HfPd12Pb3 (P4/mmm, #123), (001) face by RPBE → adsorption energy of H by RPBE -0.27 eV, adsorption energy of S by RPBE -1.47 eV, adsorption energy of H less that of S by RPBE 1.20 eV
CoNi4 (R-3m, #166) by r2SCAN → magnetic moment 0.96 μB per atom
La2MgCo2 (Cmmm) by PBEsol → largest atomic moment 0.90 μB, magnetisation 0.00 T, size of the spin polarisation at Fermi level 0.00 %, lead of parallel spins over the best other order -6 meV per magnetic atom
Hf6Rh7Al16 (Fm-3m, #225), (110) face by r2SCAN → surface energy 1.95 J/m²
Sr8Cu7HgF32 (Immm, #71) by r2SCAN+U → volume 14.4 Å³ per atom
LaSnO (P4/nmm, #129), (102) face by r2SCAN (remark: on (102), next to La and Sn) → barrier to splitting adsorbed H2 in r2SCAN 0.66 eV, barrier to splitting gaseous H2 in r2SCAN 0.577 eV, energy of H2's fragments side by side in r2SCAN 0.04 eV, transition-state energy for splitting H2 in r2SCAN 0.58 eV
Zr5RuSb2 (I4/mcm, #140), (100) face by r2SCAN → work function 3.90 eV
monoclinic Sr2SiO4 by HSE06 → complexity factor of the electrons in HSE06 1, electron mass in HSE06, in the lightest direction 0.40 mₑ, electron mass in HSE06, in the heaviest direction 0.47 mₑ, least vertical distance from the electrons' band to the next, near its edge, in HSE06 1.03 eV, assured complexity factor of the electrons in HSE06 1, assured density-of-states mass of the electrons in HSE06 0.43 mₑ
Bi2ZrO5 (Pnma, #62) by HSE06 → formation energy -1.97 eV per atom
BiS2 (C2/m, #12) by HSE06 → theoretical band gap 1.71 eV; vs lab value: optical gap = 1.1 eV (at an unstated temperature, by UV-Vis-NIR spectroscopy)
Mg4AuHg3 (P4/mmm, #123) by r2SCAN → density 9.42 g/cm³, energy above competing phases 1 meV/atom, cohesive energy 1.78 eV/atom, states at Fermi level 0.30 per eV per atom
Sr3Ga2P4 (C2/c, #15), (101) face by r2SCAN → surface energy 0.51 J/m²
Ag2GaSe3 (Cc), (110) surface by r2SCAN → adsorption energy of whole H2O in r2SCAN -0.36 eV
chalcopyrite CdSnP2 (I-42d) by r2SCAN → bulk modulus 65 GPa
ZrZnIn (Cmmm, #65) by r2SCAN → elongation of the equilibrium shape 1.07, flatness of the equilibrium shape 1.1, mean surface energy of the equilibrium shape 1.40 J/m², formation energy of a 5 nm particle -0.148 eV per atom, sphericity of the equilibrium shape 0.94
Y3Sn6N11 (P4bm, #100) by r2SCAN+rVV10 → theoretical band gap 1.29 eV
tetradymite-type Sb2Te2Se by vdW-DF3-opt2 → density 6.25 g/cm³, energy above competing phases -10 meV/atom
Sc2GeTe4 (Imma, #74) by r2SCAN+rVV10 → volume 29.1 Å³ per atom
CuIn3Se5 (Fdd2, #43) by r2SCAN → magnetic moment 0.00 μB per atom
Zr3GeN (Cmcm, #63), face: (0 1 0) by r2SCAN → surface energy of the lowest termination of (010) 2.01 J/m², work function of the lowest termination of (010) 4.62 eV
Heusler Co2TiSi by r2SCAN → shear modulus 117 GPa, Young's modulus 299 GPa
BaYCuTe3 (Cmcm), (130) surface by the study of adsorption in HSE06 (starting from r2SCAN's structures) → adsorption energy of H by HSE06 1.28 eV
YZrO3 (C2, #5) by r2SCAN → theoretical band gap 0.69 eV
Bi2O2(SO4) (C2/c, #15) by HSE06 → theoretical least direct gap 4.35 eV